Computed values

At the HSE06@PBE level, the (11-20) surface of In2GaAlP4 (space group P3m1) (4.0 Å film) shows an electron affinity of 3.44 eV.

At the PBEsol level, neutral antisite As on the B sublattice in GaBPAs (space group No. 156) (36-site supercell, all Δμ = 0 relative to the elemental phases) shows a formation energy of 0.69 eV.

According to PBEsol, NiPt (space group No. 166) has a magnetic moment of 0.49 μB per atom. Measurements on Ni0.5Pt0.5 (alloy, Fm-3m) find a saturation moment per atom of 0.22 μB (average moment per atom).

At the GFN1-xTB (tight binding) level, InGa2AsP2 (space group No. 9) shows a shear modulus (Hill average) of 32.38 GPa, a Young's modulus (Hill average) of 83.86 GPa, a highest zone-centre vibration of the computed cell of 347.2 cm⁻¹, an energy of mixing from Ga3AsP2 and In3AsP2 in the Cc structure of -141.3 meV/atom, a Poisson's ratio (Hill average) of 0.295 and a Vickers hardness (empirical estimate) of 4.890 GPa.

At the LDA level, a sheet of In2TeSe (space group R3m) (2 layers) shows a calculated band gap of 0.66 eV.

According to PBEsol, a (1 1 0)-oriented surface of ReTe2 (space group No. 205) (slab thickness = 9.2 Å) has a work function of 4.57 eV.

At the PBE level, a neutral missing W atom in 2H-WSe2 (cell size N_atoms = 24) (remark: doubtful: the moment doesn't fit the electron count, so bands are partly filled on this k-mesh) shows a net spin moment of the cell of 0.726 μB and a largest spin moment on one atom of 0.129 μB.

According to PBEsol+D3(BJ), a (0 1 0)-oriented surface of InAl3As4 (space group No. 8) (slab thickness = 10.2 Å) has an ionization energy of 5.25 eV.

According to rev-vdW-DF2, a sheet of SnBiSbTe4 (space group No. 160) (2 ML) has a calculated band gap of 0.45 eV.

According to SCAN, IrNi3Ge2Si2 (space group No. 6) (remark: doubtful: it includes the strain energy of another functional's geometry) has a formation energy of -0.48 eV per atom.

At the PET-MAD-S 1.6 (machine-learned potential) level, Hf2TiC3 (space group No. 65) shows a lowest optical phonon at the zone centre (negative if imaginary) of 126.7 cm⁻¹.

At the PBEsol level, a (1 1 0)-oriented surface of Fe2CoMn (space group No. 123) (slab thickness = 3.9 Å) shows a work function of 4.88 eV.